Simulation summary

Calculations on LaAu$_5$ (F$\bar{4}$3m, No. 216) with r2SCAN yield a mean atomic volume of 20 Å^3/atom.
Calculations on Nd$_2$TiO$_3$S$_2$ (Immm, No. 71) with r2SCAN yield a mean atomic volume of 17 Å^3/atom.
Calculations on NbMoN (P4/nmm, No. 129) with r2SCAN yield a mean atomic volume of 12 Å^3/atom.
Calculations on KLiBe$_2$F$_6$ (P1, No. 1) with r2SCAN+rVV10 yield a mean atomic volume of 13 Å^3/atom.
Calculations on ScZr (Pmma, No. 51) with r2SCAN yield a mean atomic volume of 24 Å^3/atom.
Calculations on orthorhombic PbBr$_2$ with optB86b-vdW yield a mean atomic volume of 30 Å^3/atom. When PbBr2 (Pnma) is measured, the volume is 30.34 Å³/atom (diffraction).
Calculations on Si$_7$AsH$_7$ (Pm, No. 6) with r2SCAN+rVV10 yield a mean atomic volume of 15 Å^3/atom.
With r2SCAN+rVV10, we obtain for CaCuSb$_2$ (P4/nmm, No. 129) a mean atomic volume of 24 Å^3/atom.
With r2SCAN+U, we obtain for orthorhombic CaFeO$_3$ a mean atomic volume of 11 Å^3/atom.
Calculations on ZnTiN$_2$ (P$\bar{4}$m2, No. 115) with r2SCAN yield a mean atomic volume of 12 Å^3/atom.
Calculations on MgRhAs (F$\bar{4}$3m, No. 216) with r2SCAN yield a mean atomic volume of 17 Å^3/atom.
With r2SCAN+rVV10, we obtain for Ba$_2$Cd$_2$BiSb$_3$ (P$\bar{4}$m2, No. 115) a mean atomic volume of 32 Å^3/atom.
With r2SCAN, we obtain for KBa$_3$Ge$_4$ (Pmm2, No. 25) a mean atomic volume of 33 Å^3/atom.
Calculations on Ca$_2$CeSi$_5$ (Amm2, No. 38) with r2SCAN yield a mean atomic volume of 22 Å^3/atom.
With r2SCAN, we obtain for SrGa$_2$Sn$_2$ (I4/mmm, No. 139) a mean atomic volume of 27 Å^3/atom.
Calculations on ScAlN$_2$ (R3m, No. 160) with r2SCAN+rVV10 yield a mean atomic volume of 11 Å^3/atom.
Calculations on Ba$_4$Pd$_3$Si$_2$P$_3$ (R3, No. 146) with r2SCAN yield a mean atomic volume of 24 Å^3/atom.
Calculations on Mg4Al3Ge4 (C2/m) with r2SCAN yield a mean atomic volume of 19 Å^3/atom.
With r2SCAN, we obtain for Rb$_2$NbVO$_6$ (P2$_1$/m, No. 11) a mean atomic volume of 17 Å^3/atom.
With PBEsol, we obtain for LaMnH$_9$ (P$\bar{6}$m2, No. 187) a mean atomic volume of 7 Å^3/atom.
With r2SCAN, we obtain for Li$_2$BiInS$_4$ (C2/c, No. 15) a mean atomic volume of 20 Å^3/atom.
Calculations on CaNbO$_2$F$_3$ (Cc, No. 9) with r2SCAN yield a mean atomic volume of 15 Å^3/atom.
Calculations on ThPaPt2 (P21/c) with r2SCAN yield a mean atomic volume of 23 Å^3/atom.
With r2SCAN, we obtain for ZrNb$_3$ (Fm$\bar{3}$m, No. 225) a mean atomic volume of 19 Å^3/atom.
Calculations on MgRu$_2$Al$_2$ (I4/mmm, No. 139) with r2SCAN yield a mean atomic volume of 14 Å^3/atom.
With r2SCAN+rVV10, we obtain for Li$_4$CdN$_2$ (R3m, No. 160) a mean atomic volume of 10 Å^3/atom.
With r2SCAN+rVV10, we obtain for LaTh$_2$B$_2$C$_3$ (P2/m, No. 10) a mean atomic volume of 17 Å^3/atom.
With PBE, we obtain for Y2Ag2Cd (I4/mmm) a mean atomic volume of 24 Å^3/atom.
Calculations on Mg$_3$CdO$_4$ (Cmmm, No. 65) with HSE06 yield a mean atomic volume of 10 Å^3/atom.
With HSE06, we obtain for AlN (P6$_3$/mmc, No. 194) a mean atomic volume of 8 Å^3/atom. In experiments on AlN (P63mc), the volume is 10.43 Å³/atom (diffraction).
Calculations on Na4BaSbP (R3m) with r2SCAN yield a mean atomic volume of 28 Å^3/atom.
With HSE06+D3, we obtain for 12R-PbI$_2$ a mean atomic volume of 40 Å^3/atom. When PbI2 (R-3m) is measured, the volume is 41.84 Å³/atom (diffraction).